When Zn4AgNi [C2/m] is calculated with HSE, the calculated energy gap is 0.0 eV.
When Sc2SiGeO7 [P21] is calculated with M05-2X, the calculated energy gap is 10.0 eV.
We ran HSE12s on a film with its surfaces parallel to the (010) planes of Al2BAs3 (≈11-Å-thick layer, indices in the ordered crystal's lattice basis) and found that its calculated energy gap is 1.2 eV.
We ran vdW-DF3-opt1 on a (100)-oriented surface of MoTa [P4/nmm] (film 8.0 angstroms in thickness) and found that its calculated energy gap is 0.0 eV.
We ran HSE on a (100)-oriented surface of GaMgSrGe2 [I-4m2] (film 6.5 angstroms in thickness) and found that its calculated energy gap is 0.0 eV.
When InAlCuAgTe4 [I-4] is calculated with SOGGA, the calculated energy gap is 0.2 eV.
We ran HSE on RhAsS [P213] and found that its calculated energy gap is 2.0 eV. When RhAsS (phase not stated) is measured, the band gap is 1.2 eV.
When GaInSeTe [P63mc] is calculated with r²SCAN+D3(BJ), the calculated energy gap is 1.0 eV.
We ran TM on Sc4CS3 [Cmmm] and found that its calculated energy gap is 0.0 eV.
We ran HSE on Pt6Ni2Sr4Si7Ge [I-42m] and found that its calculated energy gap is 0.0 eV.
When a (110)-oriented surface of Au8PdMg2 [C2/m] (film 7.8 angstroms in thickness) is calculated with HSE, the calculated energy gap is 0.0 eV.
When a (101)-oriented surface of Ag2AuS2 [I4/mmm] (film 3.6 angstroms in thickness) is calculated with r²SCAN+SOC, the calculated energy gap is 0.0 eV.
When a (010)-oriented surface of Al2CuAu6 [Fmmm] (film 11.2 angstroms in thickness) is calculated with HSE, the calculated energy gap is 0.0 eV.
We ran HISS on a (100)-oriented surface of NbSiC2 [Pmn21] (film 6.3 angstroms in thickness) and found that its calculated energy gap is 0.5 eV.
When the (110) surface of MnRuCoGa [F-43m] (4.1 Å film) is calculated with PBEsol+DMFT, the calculated energy gap is 0.0 eV.
When the (100) surface of Pt5NiGeSi2 [I-4m2] (7.8 Å film) is calculated with r²SCAN, the calculated energy gap is 0.0 eV.
When a (10-10)-oriented surface of Pd6Ca2As3 [P-62m] (film 12.6 angstroms in thickness) is calculated with r²SCAN, the calculated energy gap is 0.0 eV.
When the (100) surface of ZrTiSi4 [Pmma] (5.4 Å film) is calculated with HSE, the calculated energy gap is 0.0 eV.
When a (100)-oriented surface of Mo8W2Nb [C2/m] (film 11.2 angstroms in thickness) is calculated with HSE, the calculated energy gap is 0.0 eV.
When a (001)-oriented surface of rock-salt AgBr [Fm-3m] (film 14.2 angstroms in thickness) is calculated with LDA, the calculated energy gap is 0.5 eV. When bulk AgBr (Fm-3m) is measured, the band gap is 2.71 eV (single crystal, indirect, cryogenic temperature).
When Ti3Cu4Si4 [Immm] is calculated with GGA-PBEsol, the calculated energy gap is 0.0 eV.
We ran r²SCAN+rVV10 on CoMgAs [Pnma] and found that its calculated energy gap is 0.0 eV.
When Ga2CuPS2 [I-4m2] is calculated with HSE, the calculated energy gap is 1.6 eV.
When the (110) surface of LaYAgZn [P4mm] (5.1 Å film) is calculated with r²SCAN+SOC, the calculated energy gap is 0.0 eV.
When a (11-20)-oriented surface of Sc2PAs [R-3m] (film 5.6 angstroms in thickness) is calculated with HISS, the calculated energy gap is 0.0 eV.
When a (111)-oriented surface of Sc6Si2C [Fm-3m] (film 5.0 angstroms in thickness) is calculated with HSE, the calculated energy gap is 0.0 eV.
When the (100) surface of CaMnAsH [P4/nmm] (5.7 Å film) is calculated with PBEsol+DMFT, the calculated energy gap is 0.0 eV.
We ran optB86b-vdW on a (001)-oriented surface of CoGe [Pnma] (film 9.1 angstroms in thickness) and found that its calculated energy gap is 0.0 eV. Experimentally, bulk CoGe (P213) has a band gap of 0 eV (metallic, no gap).
We ran GGA-PBEsol on a (100)-oriented surface of NiBaO2 [Cmcm] (film 14.1 angstroms in thickness) and found that its calculated energy gap is 0.0 eV.
When a (001)-oriented surface of Sn2InNi8 [Immm] (film 10.9 angstroms in thickness) is calculated with LDA, the calculated energy gap is 0.0 eV.
When a (100)-oriented surface of AlIn4P4As [I-4m2] (film 4.1 angstroms in thickness) is calculated with HSE, the calculated energy gap is 2.2 eV.
When Y2NBi [P4/nmm] is calculated with mBEEF, the calculated energy gap is 0.0 eV.